| Crystal | Symmetry | System | Theory | Ionisation energy I at the semilocal level [eV] | Depth of the conduction band minimum below the vacuum level in semilocal DFT [eV] | observed |
|---|---|---|---|---|---|---|
| AgSi$_{2}$P$_{3}$ | Cc | (010) slab, against: water | r2SCAN+rVV10 | 4.98 | 4.55 | - |
| MgZn$_{4}$O$_{5}$ | I4/m | (310) slab | r2SCAN+rVV10 | 5.16 | 3.12 | Zn0.8Mg0.2O (P63mc): electron affinity = 3.7 eV (film, UPS and UV-vis Tauc gap) |
| chalcopyrite copper indium sulfide | I$\bar{4}$2d | (110) slab | r2SCAN+rVV10 | 5.22 | 4.71 | CuInS2 (I-42d): ionisation energy = 5.05 eV; CuInS2 (chalcopyrite, I-42d): electron affinity = 4.04 eV |
| Bi2Si3O9 | P63/m | (10-10) surface, against: GaN | DFT-r2SCAN | 7.87 | 3.42 | - |
| BeAl$_{2}$SiN$_{4}$ | Pc | (010) slab | r2SCAN+rVV10 | 6.25 | 0.55 | - |
| AgCdInS$_{3}$ | C222$_{1}$ | (310) slab | r2SCAN+rVV10 | 5.99 | 4.98 | - |
| CaFe2O4-type strontium yttrium oxide | - | (010) slab, atoms: as cut | DFT-r2SCAN | 4.72 | 0.43 | - |
| tin sesquioxide (Sn$_{2}$O$_{3}$) | P2$_{1}$/c | (100) slab | r2SCAN+rVV10 | 5.48 | 3.49 | - |